Crystal  Space group  Case  Functional  Remark  Result  expt.
Cu2CdSnO4  P-3m1  -  MACE-MPA-0 (machine-learned potential)  -  incompressibility 99 GPa  -
Pb2SeTe  R-3m  -  PBEsol  -  ΔH_f -0.45 eV per atom  -
orthorhombic barium orthosilicate  Pnma  -  PBEsol  doubtful  direction-averaged hole mass m_h (harmonic mean) 2.796 mₑ  -
Mo2PS2  R-3m  pressure: 4.5 GPa  PBE+D3(BJ)  -  DOS within ~0.2 eV of E_F 0.645 states/eV per atom  -
Hf4Cr2BN  P-3m1  -  PBE  -  volume per atom 15.8 Å³/atom  -
2H-tungsten diselenide  -  -  optB88-vdW  -  calculated electronic band gap 0.99 eV  band gap = 1.2 eV (indirect)
NiAs-type titanium arsenide  P63/mmc  under biaxial strain of +0.8% in the (0001) plane  MS2  -  DOS within ~0.2 eV of E_F 0.742 states/eV per atom; average v_F 3.201 10⁵ m/s; strain energy per atom 0.978 meV per atom; average of the two in-plane principal stresses (tension taken as positive) 1.183 GPa  -
AgHg2GaO4  P2/m  -  PBE  doubtful: it includes the strain energy of another functional's geometry  ΔH_f -0.61 eV per atom  -
GeSc2Se2Te2  R3m  at 3 GPa  PBE+D3(BJ)  -  volume per atom 24.4 Å³/atom  -
HfNbAl3C4  P-6m2  -  PET-OMat-S (machine-learned potential)  without LO-TO splitting  maximum zone-center phonon frequency (no LO-TO splitting) 819 cm-1  -
W3MoS2Se6  P3m1  -  LDA (VWN)  -  calculated electronic band gap 0.48 eV  -
HfZrSe2Te2  -  sheet  r²SCAN  -  work function 5.06 eV  -
VNiGeSi  Pmn21  -  PET-OMat-S (machine-learned potential)  -  G_VRH 42.51 GPa; Young's modulus (Voigt–Reuss–Hill average) 116.8 GPa  -
Cu2InGaO4  Pnnm  +1% biaxial strain in the (100) plane  BLYP  -  strain energy per atom 2.039 meV per atom; average of the two in-plane principal stresses (tension taken as positive) 2.353 GPa  -
Hf2Ti3NbN6  Cm  -  PBEsol  -  ⟨d_NN⟩ (Nb site, 6-fold coordination) 2.216 angstrom  -
GaAlP2  Cm  (001) plane strained biaxially by +1.6%, remaining dimensions unchanged  GFN1-xTB (tight binding)  -  strain energy per atom 5.513 meV per atom; average of the two in-plane principal stresses (tension taken as positive) 2.431 GPa  -
Sr2NiTeO6  I4/m  -  HSE06  not the ground state  calculated electronic band gap 3.68 eV  Sr2NiTeO6 (C2/m): optical gap = 3.71 eV (from a Tauc plot for direct transitions, at 298 K, by diffuse reflectance, on a powder)
Ta2NbVO10  Pm  -  TPSS  -  effective mass of electrons 1.72 mₑ  -
Ni9Ga3C  P4/mmm  -  LDA  doubtful: it includes the strain energy of another functional's geometry  ΔH_f -0.25 eV per atom  -
MgZnO2  P3m1  -  SevenNet-0 (machine-learned potential)  -  G_VRH 44.04 GPa; Young's modulus (Voigt–Reuss–Hill average) 118.1 GPa; total energy with respect to the Cmmm (form 1) structure -31.56 meV per atom  -
GeSi2N4  Pm  -  GLLB-SC  -  calculated minimum direct band gap 5.803 eV  -
Lu4AlNbO10  Cc  -  MACE-MPA-0 (machine-learned potential)  -  volume per atom 14.2 Å³/atom  -
aluminum phosphide  -  freestanding sheet  r²SCAN  -  EA 2.74 eV  -
MgIn3  P4/mmm  input structure in space group P4/mmm  SevenNet-l3i5 (machine-learned potential)  -  volume per atom 25.6 Å³/atom  -